Computed values

r²SCAN+D3(BJ) run on Nb2CSb [R-3m], Sn substitutional on Sb (SnSb), 1 out of 13 (remark: doubtful) finished: substitution energy = 0.1 eV
HSE12 run on CuSO4 [P-42c] finished: highest spin magnetic moment among all atomic sites = 0.848 Bohr magnetons; vs observed: CuSO4 (Pnma): ordered moment = 1 μB (for Cu, roughly, by neutron diffraction)
LDA run on Hf4S3Se3Te2 [Cm], As substitutional on Se (AsSe) (site 2 of 3), 1 out of 6 finished: mean density of states in a window of roughly ±0.4 eV centred on E_F = 0.216 states/eV per atom
PET-OMat-S (machine-learned potential) run on CuNi6Co [P4/mmm], Ag substitutional on Ni (AgNi) (next to 4 Co and 8 Ni), 1 out of 24 finished: substitution energy = 1.3 eV
r2SCAN run on Sn7CdO8 [Pmm2], freestanding sheet, number of layers: 1 (remark: doubtful) finished: electron affinity χ = 3.8 eV
PBEsol run on Al2Ca2O5 [Ima2], S substitutional on O (SO) (site 3 of 3), 1 out of 20 finished: substitution energy = 3.6 eV
r2SCAN run on Rb2K2Ag2AsP [Pm] finished: average volume per atom = 31 Å^3/atom
PBEsol run on In3RhIr2Mg3 [P-62m] finished: single-crystal elastic constant C33 = 153.0 GPa, single-crystal elastic constant C44 = 40.95 GPa, Poisson's ratio from the Hill-averaged bulk and shear moduli = 0.333, longitudinal wave velocity of the polycrystalline aggregate = 4.299 km/s, transverse wave speed c_T in a polycrystalline solid = 2.154 km/s, Θ_D (elastic) = 277.1 K
HSE03 run on K3InBr4 [I4/mmm], (100) surface, 13.1 Å film finished: VBM depth below vacuum = 5.0 eV
MS-B86bl run on GaInAg2Sr [Imm2], neutral native Ga interstitial (Ga_{i}), simulation box of 25 atoms finished: mean density of states in a window of roughly ±0.4 eV centred on E_F = 0.395 states/eV per atom
r2SCAN run on AgF2(0 1 0) slab [Pbcn], thickness t = 5.3 Å finished: electron affinity χ = 7.4 eV
PBEsol run on AuAgTa16 [C2/m] finished: mean density of states in a window of roughly ±0.4 eV centred on E_F = 0.853 states/eV per atom, G_H = 69.73 GPa, Young's modulus (Voigt–Reuss–Hill average) = 188.0 GPa, frequency of the highest optical mode at Γ in the computed cell = 180.8 cm-1, mixing enthalpy with respect to I4/mmm Ta8Au and I4/mmm Ta8Ag = -1.415 meV per atom, Poisson's ratio from the Hill-averaged bulk and shear moduli = 0.348